DFT results

r²SCAN+rVV10 predicts that the copper manganese indium selenide CuMnInSe₃ in P4̄, No. 81 has a mean atomic volume of 24.3 Å3/atom.

r²SCAN predicts that the Ca-Rh-Cu compound CaRhCu in Imma, No. 74 has an unscreened plasma frequency ωp from the r²SCAN functional of 3.79 eV, an electrical resistivity of a square nanowire 8 nm wide at 300 K (r2SCAN) of 31.8 μΩ-cm, a phonon-limited resistivity at 77 K from the Ziman formula (r2SCAN) of 5.41 μΩ-cm, a Drude momentum relaxation time at T = 300 K calculated with r²SCAN of 11.2 fs, a phonon-limited temperature coefficient of resistivity α (300 K) of 0.353 % per K and a ratio of the largest to the smallest principal resistivity calculated with r2SCAN of 2.01.

strained cells' levels (r²SCAN, without spin-orbit coupling) gives Sn₂SiTe₆ in C2/c, No. 15 (temperature: 600, bands: hse06, carriers: holes, doping: 19) a hole deformation potential Ξh of 2.3 eV.

DD-r²SCANH predicts that ErYAl2O6 in Pmc21 (remark: 4f levels left out) has a bandgap difference (lowest direct − fundamental, DD-r2SCANH) of 0.06 eV.

Boltzmann equation in r²SCAN predicts that calcite-type ScBO₃ has an off-diagonal share of the lattice thermal conductivity at 300 K from r2SCAN Boltzmann transport of 2.29 %, an anisotropy factor κ_lat(max)/κ_lat(min) at T = 300 K from the BTE with the r2SCAN meta-GGA of 1.07, a minimum over directions of the lattice thermal conductivity κl at 300 K from r2SCAN Boltzmann transport of 17.13 W/(m K), an average frequency-normalised phonon linewidth at 300 K (Boltzmann transport, r2SCAN) of 1.09 % and a mean phonon thermal conductivity at 300 K calculated with the r2SCAN functional of 17.9 W/(m K). Experimentally, it has a thermal conductivity of 23 W/(m K) (along c, 300 K, absolute steady-state longitudinal heat flow).

HSE predicts that the lanthanum gallium phosphide La₂GaP in Cmcm, No. 63 has a theoretical bandgap energy of 0.00 eV.

QSGW with the vertex predicts that chalcopyrite ZnGeP₂ in I4̄2d, No. 122 has a fundamental gap from vertex-corrected quasiparticle self-consistent GW of 2.13 eV and a lowest direct QP bandgap (QSGW incl. vertex correction) of 2.20 eV. In the lab, it shows a band gap of 2.05 eV (experimental pseudodirect gap quoted from Landolt-Börnstein) and a smallest direct gap of 2.34 eV (chalcopyrite, 298 K, at Gamma).

GGA-PBEsol gives Ba2Ir5B4 in Fmmm an Allen–Dynes logarithmic average frequency of 25.1 meV, a London magnetic penetration depth of the defect-free crystal of 75 nm, a coherence length ξ of the defect-free superconductor of 128 nm, a spread of SC gap Δ(k) over the FS of 85 % and a λ × mean-squared phonon energy of 873 meV².